Calculated properties

Mg2ZnO3 [P-3m1], +3% uniaxial strain along [0001], other dimensions held by DFT (PBEsol) -> calculated minimum direct band gap 2.647 eV
tantalum pentoxide (Ta$_{2}$O$_{5}$) [Pmmn, orthorhombic], -0.75% [010] uniaxial strain by DFT (PBE) -> harmonic mean of the directional hole effective masses 2.369 m0, strain energy E$_{s}$ 0.587 meV per atom, tension-positive uniaxial stress -1.736 GPa
AlInPAs [R3m], +0.8% biaxial strain in the (11-20) plane by r2SCAN meta-GGA (remark: doubtful: it includes the strain energy of another functional's geometry) -> strain energy E$_{s}$ 4.530 meV per atom
Ca$_{2}$ScNbO$_{6}$ [P4/mmm, tetragonal] by DFT (PBE) (remark: doubtful: it includes the strain energy of another functional's geometry) -> formation energy from the elements -3.0 eV/atom
RuCoSi$_{2}$ [P4/mmm, tetragonal], at 12 GPa by DFT (PBEsol) -> a-axis length 2.834 angstrom, lattice parameter c 5.447 angstrom, density 8.205 g cm⁻³, average nearest-neighbor distance 2.398 angstrom, shortest Ru–X distance (X in the first shell) 2.476 angstrom, first-shell Ru bond distance (max.) 2.834 angstrom
WSiC$_{2}$ [P3m1, trigonal], (0001) biaxial strain, ε = +2.25% by PBEsol+SOC -> density of states N(E) averaged over approximately E$_{F}$ ± 0.2 eV 0.256 states/eV per atom, average electron speed at the Fermi level 4.503 10⁵ m/s
Ta$_{2}$Nb$_{2}$WGe$_{5}$ [R$\bar{3}$m, rhombohedral] by PET-OMat-S (machine-learned potential) -> atomic volume 18 Å³ per atom
LiTiV$_{2}$O$_{6}$ [Cm, monoclinic], (100) biaxial strain, ε = -1.6% by PBE+U -> largest local magnetic moment (spin contribution) 1.503 Bohr magnetons
Ba$_{3}$Al$_{2}$Si$_{2}$ [Immm, orthorhombic], (001) biaxial strain, ε = +1% by r2SCAN meta-GGA -> atomic volume 32 Å³ per atom [experimental value: unstrained Ba3Al2Si2 (Immm): volume 29.86 Å³/atom (diffraction)]
In$_{4}$Ga$_{2}$P$_{3}$As$_{3}$ [Cm, monoclinic], (001) biaxial strain, ε = -1.5% by SCAN -> calculated minimum direct band gap 0.644 eV
PtNi$_{3}$SiGe$_{3}$ [Pm, monoclinic] by MACE-MPA-0 (machine-learned potential) -> formation energy from the elements -0.4 eV/atom
zinc metastannate (ZnSnO$_{3}$) [C2/m, monoclinic], +0.75% [100]/[010] shear strain by DFT (PBE) -> average nearest-neighbor distance 1.988 angstrom, shortest Sn–X distance (X in the first shell) 2.003 angstrom, first-shell Sn bond distance (max.) 2.227 angstrom